Computed values

Formula, Symmetry, Case, Method, Theoretical Eg [eV], lab value
FeRh4ZnPb2, P4/mmm, -, rVV10, 0.00, -
MnPdPtO6, P-31c, without spin polarization, r2SCAN+rVV10, 0.00, -
cadmium(II) bromide, I-42d, -, GAM, 2.44, CdBr2 (R-3m): band gap 4.47 eV
krypton, P6_3/mmc, -, HSE06+D3, 8.65, "Kr (solid, Fm-3m): band gap 11.7 eV (from Wannier series limit, n=2 and 3 lines, optical exciton series)"
C12H18Cd2Cl4N6Te2, P-1, -, B3PW91, 3.20, -
cubic strontium stannate, -, "biaxial ε∥ = -1.5%, (111) plane", HSE06, 3.40, "unstrained SrSnO3 (perovskite, Pnma): optical gap 4.06 eV"
Au5Cu3, I4mm, under 2 GPa pressure, HSE06, 0.00, -
NbMn2Ga, Fm-3m, ferromagnetic (110) sheets with alternating magnetization, AM05, 0.00, -
C4H4Cl2, P-1, under 3 GPa pressure, GW (G0W0@HSE06), 4.87, -
C18H12N4, P-1, under 1.5 GPa pressure, HSE06+D3(BJ), 2.02, -
MoNbS4, Pmmn, -, HSE06+D3(BJ), 0.00, -
MgSnSi2O6, R-3, "75% unlike-species pairs, R3 ordering", HSE06, 3.58, -
wolframite-type MgWO4, P2/c, "+1% biaxial strain in the (001) plane, other dimensions held", GW (G0W0@r2SCAN), 5.34, "unstrained MgWO4 (wolframite, P2/c): band gap 4.06 eV (direct, optical absorption)"
B7NP6, I-4m2, +3% biaxial (001) strain at constant perpendicular cell length, HSE06, 1.42, -
NbMo3SSe7, P3m1, -, r2SCAN, 0.00, -
wolframite indium niobate, -, "biaxial ε∥ = -1%, (001) plane", MGGAC, 4.12, -
Nb8Au, I4/mmm, "biaxial ε∥ = -2%, (001) plane", HSE12s, 0.00, -
ordered Hg0.25Zn0.75S, P3m1, "biaxial ε∥ = -1%, (0001) plane", HSE06, 1.85, -
Cd2Ge2As3P, C2, -, HSE06, 0.76, -
TiVCo4, F-43m, -, PBEsol, 0.00, -
Ga5P3As2, C2, "-3% biaxial strain in the (010) plane, other dimensions held", LDA, 1.12, "unstrained GaAs0.4P0.6 (alloy, F-43m): band gap 2.1 eV (300 K)"
KYO2, P63/mmc, -, QSGW, 7.37, -
Pd5Ag, C2/m, "+2% biaxial strain in the (001) plane, other dimensions held", HSE06, 0.00, -
C7H4Br2O, P2_1/m, +3% biaxial (010) strain at constant perpendicular cell length, HSE06+D3, 2.93, -